[MACE-MPA-0+D3(BJ) (machine-learned potential)] monoclinic zinc pyroarsenate in C2/m, #12: formation energy from the elements = -1.5 eV per atom
[CHGNet 0.3.0 (machine-learned potential)] orthorhombic Y₃AlN₄ in Cmmm, #65: volume = 13 A^3/atom
[PET-OMAD-S (machine-learned potential)] tetragonal tungsten triselenide in P4/ncc, #130 (remark: doubtful: it relaxed to a cell whose proportions differ from the given one's by over 8%; without LO-TO splitting): highest Γ-point phonon frequency = 336 1/cm
[rSCAN] Cu3PdN in Pm-3m, -1.5% biaxial strain in the (110) plane: near-Fermi-level density of states (DOS, window half-width ≈ 0.2 eV) = 0.091 states/eV per atom
[DFT (LDA)] cubic potassium hexabromoselenate(IV) in Fm-3m, #225 (remark: doubtful: it includes the strain energy of another functional's geometry): formation energy from the elements = -1.2 eV per atom
[DFT-PBE] monoclinic ordered CuIn₀.₅Al₀.₅O₂ in P2/m, #10: formation energy from the elements = -1.5 eV per atom
[DFT-HSE06] trigonal CsTlSnF₆ in P3m1, #156: calculated energy band gap = 6.3 eV
[PET-OMat-S (machine-learned potential)] monoclinic CuCo₂InO₄ in C2/m, #12: bulk elastic modulus = 148 GPa
[MS2] tetragonal Sr₂PdTeO₆ in I4/m, #87, using the Sr₂NiTeO₆ cell parameters: near-Fermi-level density of states (DOS, window half-width ≈ 0.2 eV) = 0.187 states/eV per atom
[DFT-PBE] trigonal InScNAs in P3m1, #156, using the InGaNAs cell parameters: near-Fermi-level density of states (DOS, window half-width ≈ 0.2 eV) = 0.365 states/eV per atom
[EAM (force field)] MoTa3Co8 in P3m1: frequency of the lowest Γ-point optical mode (negative values denote imaginary frequencies) = 51.45 1/cm
[DFT-r2SCAN] B19 TiPd in Pmma: frequency of the lowest Γ-point optical mode (negative values denote imaginary frequencies) = 79.31 1/cm
[MEAM (force field)] cubic nickel in Im-3m, #229 (remark: doubtful: the cell is unstable against strain in DFT): bulk elastic modulus = 187 GPa [experiment: Ni (phase not stated): bulk modulus 187.2 GPa (single crystal, 80 K, cubic, derived from single-crystal elastic constants)]
[PET-OMat-S (machine-learned potential)] tetragonal AuCuBi in P4/nmm, #129 (remark: doubtful: it relaxed to a cell whose proportions differ from the given one's by over 8%): frequency of the lowest Γ-point optical mode (negative values denote imaginary frequencies) = 52.00 1/cm
[GFN1-xTB (tight binding)] tetragonal ordered InP₀.₅As₀.₂₅Sb₀.₂₅ in P-4m2, #115, at 8 GPa: frequency of the lowest Γ-point optical mode (negative values denote imaginary frequencies) = -60.45 1/cm
[DFT-PBEsol] hexagonal Nb₆AlSiC₄ in P-6m2, #187: formation energy from the elements = -0.6 eV per atom
[SCAN] tetragonal ordered Sn₀.₂₅Si₀.₇₅ in P-4m2, #115: calculated min. direct gap = 0.740 eV
[SCAN] trigonal W₄MoCAs₄ in P3m1, #156: near-Fermi-level density of states (DOS, window half-width ≈ 0.2 eV) = 0.379 states/eV per atom
[DFT-r2SCAN] tetragonal PtHg₂ in P4/mmm, #123, ε_[110] = -3%, uniaxial: mean transverse normal strain = 1.242 %
[MACE-MPA-0 (machine-learned potential)] rhombohedral Mo₃Fe₃Ga₂ in R-3m, #166: bulk elastic modulus = 190 GPa
[GFN1-xTB (tight binding)] orthorhombic ordered Sn₀.₁₂₅Ge₀.₈₇₅ in Amm2, #38, ε_[100] = -2%, uniaxial: calculated energy band gap = 0.0 eV [experiment: Sn0.125Ge0.875 (alloy, Fd-3m): band gap 0.46 eV (film, 295 K, photoluminescence peak)]
[MACE-MPA-0 (machine-learned potential)] trigonal Pd₃AuInSn in P3m1, #156: formation energy from the elements = -0.4 eV per atom
[DFT-PBE] NaSrTa2O6 in Cmmm: near-Fermi-level density of states (DOS, window half-width ≈ 0.2 eV) = 0.176 states/eV per atom
[DFT-PBEsol] Bi2TiAlO6 in I4/m (remark: doubtful): near-Fermi-level density of states (DOS, window half-width ≈ 0.2 eV) = 0.330 states/eV per atom
[DFT-PBEsol] Gd2O3 in P6/mmm: density ρ = 6.288 g/cm³, average distance from each atom to its closest neighbor = 2.316 angstrom, unit cell dimension a = 5.992 angstrom, cell parameter along the c axis = 3.079 angstrom, shortest interatomic distance involving Gd = 2.316 angstrom [experiment: Gd2O3 (Ia-3): density 7.61 g/cm³]
[B3LYP] ZrSi5N8 in I-4, on the lattice of GeSi5N8: calculated min. direct gap = 5.484 eV
[DFT-PBEsol] triclinic sodium manganese(III) oxide in P-1, #2: highest spin magnetic moment among all atomic sites = 3.036 μ_B [experiment: ordered moment 2.92 μB (for Mn, neutron powder diffraction)]
[DFT-r2SCAN] perovskite potassium zinc trifluoride in Pm-3m, #221 (remark: doubtful): hole effective mass mh* harmonically averaged over directions = 1.224 mₑ
[DFT-r2SCAN] monoclinic ordered Ga₀.₂₅Al₀.₇₅N in Pm, #6, +2% equibiaxial strain in (010): electron effective mass = 0.27 mₑ
[HSE03] wurtzite beryllium telluride: calculated min. direct gap = 3.282 eV [experiment: BeTe (F-43m): smallest direct gap 4.1 eV (298 K)]
[DFT-PBE] monoclinic ordered Sn₀.₅Ge₀.₅ in Pm, #6: volume = 30 A^3/atom
[DFT-PBEsol] cubic IrSn₂ in Fm-3m, #225: unit cell dimension a = 6.346 angstrom, density ρ = 11.16 g/cm³, average distance from each atom to its closest neighbor = 2.748 angstrom [experiment: a = 6.34 Å (fluorite, 298 K)]